First-principles data

Compound, Symmetry, Theory, Formation energy [eV/atom], lab value
K3NaSn3Se8, P4/nbm, r2SCAN meta-GGA, -0.92, -
alpha-quartz-type gallium arsenate, P3121, optB86b-vdW, -1.57, formation enthalpy -240.6 kcal/mol (298 K)
HgIn2S4, Fd-3m, optB88-vdW, -0.51, -
potassium trihydrogen selenite (KH3Se2O6), Pbcn, PBE+D3, -1.10, "formation enthalpy -1329.1 kJ/mol (polycrystal, 298.15 K, solution calorimetry)"
Cs2CdGe3Se8, P212121, PBE+D3, -0.62, -
tetragonal BaO2, I4/mmm, RPBE, -1.71, formation enthalpy -151.89 kcal/mol (298 K)
rhenium tetraboride (ReB4), P63/mmc, "HSE06, corrected for spin-orbit coupling", -0.20, -
L12 Pd3Sn, Pm-3m, HSE06+D3, -0.73, -
YAu2, I4/mmm, r²SCANh, -0.92, formation enthalpy -253.8 kJ/mol (high-temperature direct synthesis calorimetry)
NaCrSi2O6, C2/c, vdW-DF3-opt2, -2.62, -
BaEr2ZnO5, Pnma, PBE+D3, -2.99, -
titanium oxybromide (TiOBr), Pmmn, r²SCAN+U+rVV10, -2.44, -
fluorite-type lanthanum dihydride, -, BEEF-vdW, -0.59, formation enthalpy -49.7 kcal/mol (dissociation pressure)
NaCl-type strontium telluride, -, DFT (PBEsol), -1.74, -
A15 V3Ir, -, "PET-OMat (a learned potential that was trained on PBE), at its own relaxed structure and not DFT's", -0.50, -
CaCuP2O7, P21/c, r²SCAN+D4, -2.45, -
BGO (bismuth germanate), -, r²SCANh, -1.59, -
Lu5In3, P63/mcm, DFT (PBE), -0.33, -
Sn4As3, R-3m, OFR2, -0.09, -
Ta2AlC MAX phase, -, r²SCAN+D3, -0.60, -
pyrite-type silicon diphosphide, Pa-3, HSE06+D3, -0.26, -
xenotime holmium phosphate, -, PBE0, -3.21, "formation enthalpy -1972 kJ/mol (powder, 298.15 K, oxide-melt solution calorimetry)"
rock-salt YN, Fm-3m, revPBE, -1.56, "formation enthalpy -71.5 kcal/mol (fcc, 298 K)"
potassium hexaboride (KB6), Pm-3m, BLYP, -0.12, -